Simulation summary

With DFT (r2SCAN), we obtain for NiGeSe [Pca21] a calculated VBM–CBM gap of 0.00 eV. With DFT (r2SCAN), we obtain for B4BaC4Sr [No. 83] an E_f of -0.32 eV/atom. With r2SCAN+rVV10, we obtain for F3SeTa [No. 36] a cell volume per atom of 18.6 Å³/atom. Calculations on CuInGe2P4 [I-4] (temperature: 300) with Boltzmann equation in PET-MAD, on a structure that the potential relaxed and DFT didn't yield a directionally averaged lattice contribution to the thermal conductivity at 300 K (MLFF + BTE) of 21.25 W/(m·K), a largest principal value of the lattice thermal conductivity tensor at 300 K (machine learning interatomic potential, phonon BTE) of 22.01 W/(m·K), a phonon thermal conductivity κph in the direction where it is lowest, from the Boltzmann equation with an ML potential at 300 K of 19.74 W/(m·K), a MLIP-based Boltzmann-transport lattice thermal conductivity anisotropy (highest/lowest direction) at 300 K of 1.12, an isotopically pure mean κL at 300 K (MLIP, BTE) of 21.80 W/(m·K) and an average phonon linewidth-to-frequency ratio at 300 K from the Boltzmann transport equation with a machine-learned interatomic potential of 0.7 %. With r2SCAN+rVV10, we obtain for CaGaAlAs2 [R3m] a magnetization M of 0.00 Bohr magnetons per atom. With r2SCAN+D3, we obtain for Ba2N [No. 166] an E_f of -0.63 eV/atom. With r2SCAN, of the electrons alone, at long wavelengths, we obtain for GaGePSr2 [No. 11] a refractive index anisotropy (Δn) of 1.301 and a refractive index (RI) of 3.664. With DD-r2SCANH with spin-orbit coupling, we obtain for double perovskite Ca2O6WZn a DD-r²SCANH Eg(min. direct) − Eg(fundamental) of 0.02 eV. With r2SCAN+rVV10, we obtain for AlNaO7P2 [No. 14] an E_f of -2.71 eV/atom. With DFT (r2SCAN), we obtain for O24S10Ti17 [No. 5] a cell volume per atom of 14.9 Å³/atom. With DFT (r2SCAN), we obtain for KPdPb [P21/m] a cell volume per atom of 30.9 Å³/atom. With hybrid DFT (HSE06), we obtain for BaCdO6Ti2 [No. 148] a calculated VBM–CBM gap of 4.75 eV. Calculations on CaI2·2H2O [No. 12] with hybrid DFT (HSE06) yield a calculated minimum vertical gap between the valence and conduction bands of 5.19 eV. Calculations on GeSnY [No. 63] with DFT (PBEsol) yield a line resistivity at 8 nm linewidth and 300 K (square cross-section) of 22.5 uOhm cm. Calculations on Bi2K4Rb [No. 166] with hybrid DFT (HSE06) yield a calculated minimum vertical gap between the valence and conduction bands of 0.12 eV. With DFT (PBE), we obtain for Cu4NaS3 [No. 63] a ρ of 4.43 g/cm^3, a decomposition energy (negative if stable) of 46 meV atom⁻¹, a cohesive energy Ec of 3.38 eV/atom and an electronic DOS g(EF) of 0.32 per eV per atom. Calculations on F2Mn2OSe2Sr2 [No. 139] with DFT (r2SCAN) yield a magnetization M of 0.00 Bohr magnetons per atom. With DFT (PBEsol), we obtain for B2N3Sc2Y [No. 65] an E_f of -1.48 eV/atom. Calculations on As4MgRh6 [No. 166] with DFT (r2SCAN) yield a ρ of 8.36 g/cm^3, a decomposition energy (negative if stable) of 223 meV atom⁻¹, a cohesive energy Ec of 4.54 eV/atom and an electronic DOS g(EF) of 0.58 per eV per atom. With r2SCAN, for the best-conducting or the mean polarisation, we obtain for SrSb [P63/mmc] a ħω at interband Im ε = 1 (best-conducting or mean polarization) of 1.86 eV. Calculations on Au4GaSbSn3 [No. 160] with DFT (PBEsol) yield a cell volume per atom of 22.1 Å³/atom. With a calculation of effective masses (r2SCAN on HSE06's structure, without spin-orbit coupling), we obtain for Mg6N2PSb [No. 123] an average hole effective mass of 0.29 m_0, an electron effective mass for density of states calculations of 0.75 m_0, a minimum directional electron effective mass of 0.29 m_0, an electron effective mass in the heaviest direction of 0.30 m_0, an energy separation to the next conduction band at the CBM of 0.02 eV and a hole DOS mass of 0.45 m_0. With DFT (r2SCAN), we obtain for K4P2S6 [No. 12] a pressure derivative of the highest zone-centre vibrational frequency of 8.58 cm⁻¹ per GPa, a Gruneisen parameter of the highest-frequency Gamma-point phonon of 0.26, a pressure coefficient of the highest-frequency Raman mode of 8.16 cm⁻¹ per GPa, a minimum Grüneisen parameter of zone-center modes above 50 cm⁻¹ of 0.10, a hydrostatic bulk modulus of 17 GPa and a highest Γ-point phonon frequency without LO–TO splitting of 570 cm^-1. Calculations on HO2Rh [No. 31] with DD-r2SCANH with spin-orbit coupling yield a DD-r²SCANH Eg(min. direct) − Eg(fundamental) of 0.38 eV. With DFT (r2SCAN), we obtain for CdCu2Se4Si [No. 82] an average electron effective mass of 0.13 m_0. Calculations on AuI4Li [No. 14] with r2SCAN+D4 yield a magnetization M of 0.00 Bohr magnetons per atom. With anisotropic Eliashberg theory in PBEsol, we obtain for IIn2La2 [No. 194] a Tc obtained by solving the anisotropic Eliashberg equations of 0.0 K. Calculations on CdF6Hg2Sb [No. 162] with r2SCAN+rVV10, from the optical spectrum yield an ωp,intra of 5.02 eV. With phonons alone in PBEsol, at 300 K, we obtain for SrGa2 [P6/mmm] an electron mean free path at 300 K of 6.8 nm. With DFT (r2SCAN), we obtain for Ag2Lu [No. 139] a ρ of 10.78 g/cm^3, a decomposition energy (negative if stable) of -53 meV atom⁻¹, a cohesive energy Ec of 3.67 eV/atom and an electronic DOS g(EF) of 0.32 per eV per atom. With G0W0 with spin-orbit coupling, we obtain for Ba2O6SbSc [No. 225] a calculated VBM–CBM gap of 6.08 eV. In experiments on Ba2O6SbSc (Fm-3m), the band gap is 4.2 eV (powder, diffuse reflectance). With hybrid DFT (HSE06), we obtain for BLiO2 [No. 36] a calculated VBM–CBM gap of 9.02 eV. When BLiO2 (P21/c) is measured, the optical gap is 7.56 eV (vacuum-UV transmission cutoff).